Calculated properties

## CaZnOS (calcium zinc oxysulfide) in P63mc, #186
BLYP results
unit cell dimension a: 3.817 angstrom
lattice parameter c: 11.711 angstrom
observed: a = 3.757 Å (hexagonal)

## alpha-germanium monoselenide
HSE06 results
unit cell dimension a: 11.089 angstrom
b lattice parameter: 3.807 angstrom
lattice parameter c: 4.573 angstrom
observed: a = 10.84 Å (orthorhombic layered alpha phase, powder, Pnma setting, X-ray diffraction reference card, on the paper's own axes)

## α-ZrSi in Pnma
rev-vdW-DF2 results
unit cell dimension a: 7.000 angstrom
b lattice parameter: 3.789 angstrom
lattice parameter c: 5.309 angstrom
observed: a = 6.968, b = 3.778, c = 5.291 Å (diffraction, on the paper's own axes)

## trigonal strontium digermanide
PBE results
unit cell dimension a: 4.172 angstrom
lattice parameter c: 5.176 angstrom
observed: a = 4.104, c = 5.165 Å (experimental value quoted from Evers et al.)

## ZnBr2 (zinc dibromide) in I41/acd, #142
HSE06+D3 results
unit cell dimension a: 11.207 angstrom
lattice parameter c: 21.715 angstrom
observed: a = 11.434, c = 21.8 Å

## CrB-type scandium monosilicide
LAK results
unit cell dimension a: 4.011 angstrom
b lattice parameter: 9.917 angstrom
lattice parameter c: 3.663 angstrom
observed: a = 3.988, b = 9.882, c = 3.659 Å (powder, experimental cell quoted from ICSD 42946, on the paper's own axes)

## CdI2-type manganese diiodide
rVV10 results
unit cell dimension a: 4.152 angstrom
lattice parameter c: 6.750 angstrom
observed: a = 4.16 Å

## Ni3Ti-type ZrPd3
r²SCAN results
unit cell dimension a: 5.646 angstrom
lattice parameter c: 9.279 angstrom
observed: a = 5.612, c = 9.235 Å (DO24)